First-principles data

## Pb$_7$O$_4$(BO$_3$)Br$_3$ (No. 15)
PBE results
remark: it relaxed far from the starting structure
formation energy: -1.30 eV atom⁻¹

## Tm2S3 (Ia-3)
vdW-DF-cx results
formation energy: -2.16 eV atom⁻¹

## cubic Laves phase GdIr$_2$
vdW-DF-cx results
formation energy: -0.78 eV atom⁻¹
lab value: formation enthalpy = -210 kJ/mol (powder, direct synthesis calorimetry)

## LaOs$_4$Sb$_{12}$ (No. 204)
SCAN results
V/N: 23.7 Å³ per atom

## cerium(III) oxide (No. 164), on the r2SCAN+U structure
G0W0 from HSE06 results
calculated direct gap E$_g$^dir: 2.56 eV
lab value: optical gap = 2.4 eV (at an unstated temperature, on a single crystal)

## alpha-SrSiO3 (C2/c)
PBE results
V/N: 15.3 Å³ per atom
lab value: volume = 14.92 Å³/atom (293 K, diffraction)

## Li2SO4·H2O (P21)
PBEsol results
remark: of the electrons alone, at long wavelengths
index of refraction: 1.51
optical anisotropy Δn: 0.0388
lab value: refractive index = 1.4615 (monoclinic, at 589 nm, least principal value), size of the birefringence = 0.024 (single crystal, at 1064 nm)

## lakargiite (calcium zirconate)
LAK results
calculated energy gap: 4.65 eV

## L12 FePd3 (Pm-3m), on the r2SCAN structure
RPA results
cohesive energy (E$_c$): 3.98 eV atom⁻¹

## Ag$_8$GeS$_6$ (No. 33)
rVV10 results
remark: it relaxed far from the starting structure
formation energy: -0.15 eV atom⁻¹
lab value: formation enthalpy = -288 kJ/mol (at 298 K, by electromotive force measurements)

## chalcopyrite zinc tin arsenide (No. 122), on the r2SCAN+rVV10 structure
G0W0 from r2SCAN, plus r2SCAN's shift by spin-orbit coupling results
calculated energy gap: 0.58 eV
lab value: band gap = 0.7 eV (polycrystal, thermal gap from Arrhenius slope of high-temperature conductivity)

## MoB-type tungsten monoboride
BLYP results
V/N: 10.8 Å³ per atom
lab value: volume = 10.27 Å³/atom (diffraction)